Ga$_2$SiO$_5$ (Pnma), pressurized to 6 GPa | HSE06 | theoretical band gap: 5.70 eV
Al$_8$P$_7$As (Fmm2) | mBJ | electron effective mass: 0.36 electron masses
NpCuSe$_2$ (P2$_1$/c) | PBEsol | lattice constant a: 6.409 Å | lattice constant b: 7.234 Å | lattice constant c: 6.953 Å | density: 9.518 g/cm³ | mean distance to the nearest neighbour: 2.503 Å | β of the conventional cell: 96.97 °; vs expt.: a = 6.68, b = 7.438, c = 7.107 Å (single crystal, 100 K, single-crystal X-ray diffraction, on the paper's own axes)
Ti$_2$Ni$_4$InGa (P4/mmm) | PET-OMat-S (machine-learned potential) | volume: 13.7 Å³ per atom
V$_2$GaC MAX phase | HSE06 | theoretical band gap: 0.00 eV
Cs$_2$Zn$_3$Cd$_5$P$_2$As$_4$ (Fmm2) | PBEsol | formation energy: -0.22 eV per atom
Sr$_3$Sn$_2$GeF$_{18}$ (R32) | GW (G0W0 from r²SCAN) | theoretical band gap: 10.18 eV
La$_4$BiSe$_2$S (Fmmm) | SevenNet-l3i5 (machine-learned potential) (remark: without LO-TO splitting) | highest zone-center phonon: 208 cm⁻¹